Computed values

Within r2SCAN meta-GGA, a (110) film of MgTiZn2 (about 9 Å thick, with Al for the outermost Mg) is found to have a work function Φ of 4.6 eV. Within DFT (PBEsol), Co₄Pd (R3̄m, #166) is found to have a compression modulus of 227 GPa. Within DFT-LDA, LaPdGa (P-6m2) is found to have a DOS within ~0.4 eV of EF of 0.765 states/eV per atom. Within DFT (PBEsol), BaZrP₂(112̄0) (R3̄m, #166) (slab thickness = 5.9 Å) is found to have a calculated bandgap of 0.0 eV. Within DFT (PBEsol), KLiS(112̄0) (P6₃/mmc, #194) (slab thickness = 8.3 Å) is found to have a valence band maximum below the vacuum level of 4.2 eV. Zr₂ZnPd₈Ag (Cm, #8) (dopants close together) was studied in r2SCAN meta-GGA, where its minimum Zn–Zn separation equals 3.066 Å. Ti₃InN(100) (C2/m, #12) (slab thickness = 13.3 Å) was studied in r²SCAN+SOC, where its E_surf equals 1.7 J m⁻². Within vdW-DF2, a two-dimensional structure of Ge₂ZrF₈ (C2/m, #12) (3 layers thick) (remark: doubtful) is found to have an electron effective mass of 1.72 m_e. Within r2SCAN meta-GGA, barium metatantalate (BaTa₂O₆) (P3̄1m, #162) (remark: doubtful) is found to have an electron effective mass of 2.24 m_e. Within r²SCAN+D3(BJ), Hf2VSe3Te3 (Cm) is found to have an average interlayer distance d of 6.535 Å. Hf₇TiRu₂ (P1, #1) was studied in r2SCAN meta-GGA, where its density ρ equals 12.81 g/cm^3, its average nearest-neighbour interatomic distance equals 2.746 Å, its cell length a equals 5.663 Å, its unit-cell edge length b equals 5.749 Å, its unit cell dimension c equals 6.500 Å and its average distance d_avg from Ti to the 14 nearest atoms equals 3.143 Å. Within HSE06 hybrid DFT, the (010) surface of MgSbSe2I (C2/m) (8.1 Å film) is found to have an average nearest-neighbour interatomic distance of 2.632 Å, a slab thickness d between the centres of the outermost atoms of 6.682 Å and a minimum distance between any two atoms of 2.563 Å. Sc₂In₂TeSe₃ (R3m, #160) was studied in r2SCAN meta-GGA, where its electron effective mass equals 0.42 m_e. Within HSE06 hybrid DFT, CdZn₄Te₅(100) (I4̄, #82) (slab thickness = 14.6 Å) is found to have a conduction band minimum below the vacuum level of 3.8 eV. Within DFT-LDA, Ag substituting for Pd in Pd6Cu2B (Fm-3m) (1 in 24) (remark: doubtful: it includes the strain energy of another functional's geometry) is found to have a ΔE_sub of 0.4 eV. Within DFT (PBEsol), Y₃RhPd₂InSn₂(010) (Amm2, #38) (slab thickness = 13.3 Å) is found to have a work function Φ of 3.4 eV. YbMgGe(100) (Pnma, #62) (slab thickness = 14.4 Å) was studied in r2SCAN meta-GGA, where its average nearest-neighbour interatomic distance equals 2.833 Å, its slab thickness d between the centres of the outermost atoms equals 13.87 Å and its minimum distance between any two atoms equals 2.684 Å. A (100)-oriented film of Ru₄Ni₃ (t_film ≈ 8 Å, surface ∥ parent {221}_cubic, outermost Ru → Rh) was studied in HISS, where its work function Φ equals 4.7 eV. Within HSE06 hybrid DFT, ScZrRuIr(110) (F4̄3m, #216) (slab thickness = 4.5 Å) is found to have a DOS within ~0.2 eV of EF of 0.380 states/eV per atom. Ba₂Zn₂O₂SeTe(112̄0) (P3m1, #156) (slab thickness = 8.4 Å) was studied in DFT (PBEsol), where its calculated minimum vertical band gap equals 2.196 eV. Within PET-OMat-S (machine-learned potential), K2LaReN4 (I-4) (remark: doubtful: it relaxed to a cell whose proportions differ from the given one's by over 8%) is found to have an isotropic shear modulus μ (Hill approximation) of 13.71 GPa, a Hill-averaged Young's modulus of 37.02 GPa, an elastic constant C11 of 75.39 GPa, an elastic constant C12 of 22.18 GPa, an elastic constant C13 of 36.65 GPa and an elastic constant C33 of 40.88 GPa. Ge substituting for Tl in AgCuTl2Cl6 (I4/mmm) (1 in 8) was studied in r2SCAN meta-GGA (remark: doubtful: the cell's symmetry or starting geometry may have kept it from a lower structure), where its ΔE_sub equals 1.8 eV. MgAsTe₂Br (C2/m, #12) was studied in GAM (remark: doubtful: the gap is so narrow that the bands may be inverted), where its electron effective mass equals 0.26 m_e. Within r2SCAN meta-GGA, Hf substituting for Ta in TaZn2Al5 (C2/m) (1 in 4) is found to have a ΔE_sub of -0.5 eV. Within DFT (PBEsol), MgHg₄STe₄(010) (Imm2, #44) (slab thickness = 9.1 Å) is found to have a conduction band minimum below the vacuum level of 4.2 eV. Ta₃Zr₃GaBi₂ (P6̄2m, #189) was studied in MACE-MPA-0 (machine-learned potential), where its V/N equals 21 A^3/atom. Within WC, L10 FeNi (P4/mmm) is found to have a V/N of 11 A^3/atom. Experiment gives it a volume of 11.49 Å³/atom (diffraction). alpha-iron(110) (slab thickness = 9.9 Å) was studied in DFT (PBEsol), where its DOS within ~0.2 eV of EF equals 1.145 states/eV per atom, its spin polarisation in the vicinity of the Fermi level equals 22.03 %, its maximum site-projected spin moment equals 2.422 μB, its magnetocrystalline anisotropy energy (MAE, easy axis positive) equals 0.098 meV/atom, its E_MCA/A of the film (> 0 for easy axis) equals 1.435 mJ/m² and its orbital magnetic moment of the most magnetic element equals 0.046 μB. The (11-20) surface of RhCoCu2Al6 (P3m1) (8.1 Å film) was studied in HSE06 hybrid DFT, where its work function Φ equals 4.7 eV. Within EAM (force field), Fe₃Co₅Pt (Imm2, #44) is found to have an isotropic shear modulus μ (Hill approximation) of 41.19 GPa, a Hill-averaged Young's modulus of 114.2 GPa, a max. Γ phonon freq. (computed cell) of 272.0 1/cm, a Poisson's ratio (Voigt–Reuss–Hill average) of 0.386, a polycrystalline P-wave velocity of 4.583 km/s and a vt (polycrystal) of 1.972 km/s. MnNi₅(100) (Cmmm, #65) (slab thickness = 3.5 Å) was studied in PBEsol+DMFT, where its largest lasting magnetic moment of any d shell in the paramagnetic regime equals 4.009 μB and its maximum short-time (τ = 0) d-shell moment equals 4.077 μB. Lead incorporated on the tantalum sublattice (PbTa) in Ta₂NbB₆ (P3̄1m, #162) (site fraction 1/6) was studied in DFT (PBEsol), where its ΔE_sub equals 8.0 eV.